DFT results

CuHg(SeO3)2 (P2_1/c, #14)
functional: r2SCAN
volume: 15 Å3/atom
observed: volume 14.51 Å³/atom (293 K, diffraction)